{"compound": "Ti2C", "space_group": "Fd-3m", "method": "LDA", "electronic density of states near the Fermi level (within about 0.4 eV) [states/eV per atom]": 0.536}
{"compound": "layered perovskite Sr2RuO4", "space_group": "I4/mmm", "system": "(100) surface, 5.7 Å film", "method": "HSE06", "electronic density of states near the Fermi level (within about 0.2 eV) [states/eV per atom]": 0.310}
{"compound": "InBiTe2", "space_group": "Cm", "method": "LDA", "calculated electronic band gap [eV]": 0.0}
{"compound": "La2AgCu3", "space_group": "Fmmm", "method": "r2SCAN", "lattice parameter a [Å]": 7.758, "b [Å]": 8.834, "c-axis length [Å]": 15.27}
{"compound": "Ta4V3", "space_group": "P6/mmm", "system": "neutral Ta vacancy defect (15-fold site), 28-atom supercell", "method": "HSE06", "electronic density of states near the Fermi level (within about 0.4 eV) [states/eV per atom]": 0.731}
{"compound": "W8Cr", "space_group": "I4/mmm", "method": "PBEsol", "lowest zone-center optical phonon frequency (negative if imaginary) [1/cm]": 120.5}
{"compound": "In2GaP3", "space_group": "P21", "system": "neutral P vacancy (next to 1 Ga and 3 In), 24-atom cell", "method": "HSE06", "calculated max. energy gap near EF [eV]": 0.824, "calculated gap between the highest occupied and lowest unoccupied levels [eV]": 0.000}
{"compound": "LaPd4Sn2", "space_group": "P4_2/mnm", "method": "MACE-MPA-0 (machine-learned potential)", "remark": "without LO-TO splitting", "highest optical phonon frequency at Γ [1/cm]": 190}
{"compound": "YScSi3Ge3", "space_group": "C2/m", "method": "r2SCAN", "mean nearest-neighbour (NN) distance of yttrium for a coordination number of 10 [Å]": 2.951, "mean nearest-neighbour (NN) distance of scandium for a coordination number of 10 [Å]": 2.936}
{"compound": "Hf4Ni7PdSn4", "space_group": "P-43m", "method": "r2SCAN", "crystallographic density Dx [g/cm^3]": 11.46, "mean nearest-neighbour (NN) spacing [Å]": 2.695, "lattice parameter a [Å]": 6.275, "mean nearest-neighbour (NN) distance of palladium for a coordination number of 8 [Å]": 2.760, "mean nearest-neighbour (NN) distance of nickel for a coordination number of 8 [Å]": 2.711}
{"compound": "ScInAl6N8", "space_group": "P3m1", "method": "r2SCAN", "lattice parameter a [Å]": 3.200, "c-axis length [Å]": 20.74}
{"compound": "scheelite LuNbO4", "method": "PBEsol", "hole effective mass mh* harmonically averaged over directions [m0]": 1.920}
{"compound": "CsNa2TaS4(100)", "space_group": "I-42m", "system": "3.6 Å thick film", "method": "TM", "EA [eV]": 3.1}
{"compound": "Cs5Nb2S4Cl9", "space_group": "Immm", "method": "MN15", "calculated max. energy gap near EF [eV]": 4.702, "calculated gap between the highest occupied and lowest unoccupied levels [eV]": 4.702}
{"compound": "Co6Pd", "space_group": "I4/mmm", "method": "PET-OMat-S (machine-learned potential)", "volume per atom [A^3/atom]": 12}
{"compound": "W5CrN6", "space_group": "P3m1", "system": "neutral W-on-Cr antisite, 48-atom cell, from the pure elements", "method": "SevenNet-0 (machine-learned potential)", "defect formation enthalpy ΔHf [eV]": 0.5}
{"compound": "Sc2GaAl2N5", "space_group": "R3m", "system": "neutral Sc vacancy defect (site 2 of 2), 40-atom supercell", "method": "HSEsol", "remark": "doubtful", "net spin magnetisation per cell [μB]": 0.251, "highest spin moment of any atom [μB]": 0.275}
{"compound": "K2NaInBr4", "space_group": "P2/m", "system": "Tl on the In site, 1 of 4 replaced", "method": "PET-OMat-S (machine-learned potential)", "energy of substitution [eV]": -0.4}
{"compound": "WMoSSe3", "space_group": "Pm", "method": "PET-OMat-S+D3(BJ) (machine-learned potential)", "volume per atom [A^3/atom]": 19}
{"compound": "In2AsSb(101)", "space_group": "P4/nmm", "system": "8.5 Å thick film", "method": "HSE06", "electronic density of states near the Fermi level (within about 0.2 eV) [states/eV per atom]": 0.313}
{"compound": "Ga2PAs", "space_group": "P21/m", "system": "neutral P vacancy, 32-atom cell", "method": "HSE06", "calculated max. energy gap near EF [eV]": 0.320, "calculated gap between the highest occupied and lowest unoccupied levels [eV]": 0.000, "experiment": "undoped GaP0.5As0.5 (alloy, F-43m): band gap 2.05 eV"}
{"compound": "Hf2CN", "space_group": "I4_1/amd", "system": "P on the N site, 1 of 8 replaced", "method": "PBEsol", "electronic density of states near the Fermi level (within about 0.4 eV) [states/eV per atom]": 0.226}
{"compound": "Hf2VC3(10-10)", "space_group": "P-3m1", "system": "10.9 Å thick film", "method": "LDA", "electronic density of states near the Fermi level (within about 0.2 eV) [states/eV per atom]": 0.524}
{"compound": "Na5CuAs2", "space_group": "C2/m", "method": "PBEsol", "onset energy of strong light absorption (abs. coeff. 10/μm) [eV]": 1.558, "optical reflectivity at a wavelength of 589 nm [%]": 38.24, "refractive index at a wavelength of 589 nm": 3.605, "extinction coefficient κ (λ = 589 nm)": 1.464, "refractive index at a wavelength of 193 nm": 0.812, "extinction coefficient κ (λ = 193 nm)": 1.643}
{"compound": "Bi4Sb2Se3Te6", "space_group": "P3m1", "system": "neutral Bi vacancy defect (site 2 of 4), 45-atom cell, μi = μi(pure element)", "method": "LDA", "remark": "doubtful: it includes the strain energy of another functional's geometry", "defect formation enthalpy ΔHf [eV]": 3.1}
{"compound": "MnFe2Ni9", "space_group": "Cmmm", "method": "LDA (VWN)", "electronic density of states near the Fermi level (within about 0.4 eV) [states/eV per atom]": 0.914, "spin polarisation in the vicinity of the Fermi level [%]": -29.53, "highest spin moment of any atom [μB]": 3.160}
{"compound": "HfZrS2Se2", "space_group": "C2/m", "system": "sheet, 1 layer", "method": "r2SCAN+rVV10", "EA [eV]": 5.1}
{"compound": "BaHgSnS4", "space_group": "Ama2", "system": "Pb substituting for Ba, 1 in 4", "method": "HSE06", "calculated max. energy gap near EF [eV]": 3.002, "calculated gap between the highest occupied and lowest unoccupied levels [eV]": 3.002, "experiment": "undoped BaHgSnS4 (Ama2): band gap 2.77 eV (powder)"}
{"compound": "Ga12Al6O2N13As3", "space_group": "Cm", "system": "close pair", "method": "r2SCAN", "remark": "doubtful: the cells may differ in a second way, such as a distortion that only some of them made, so their differences needn't come from the stated change", "E_int of the pair (< 0 for attraction) [eV]": -1.453}
{"compound": "IrRh2NiAl4", "space_group": "R-3m", "method": "r2SCAN", "volume per atom [A^3/atom]": 13}
{"compound": "MgSc2Au2(100)", "space_group": "P4/mbm", "system": "19.1 Å thick film", "method": "PBEsol", "surface energy σ [J m⁻²]": 1.5}
{"compound": "AuNiSb(110)", "space_group": "F-43m", "system": "10.6 Å thick film", "method": "r2SCAN", "work function [eV]": 4.9}